Tl6TeO12 (R-3): calculated and measured properties

Volume. Calculations give 13.48 Å³/atom with r2SCAN+rVV10, 13.43 Å³/atom with r2SCANh and 13.64 Å³/atom with r2SCAN. In the lab it is 13.32 Å³/atom (diffraction).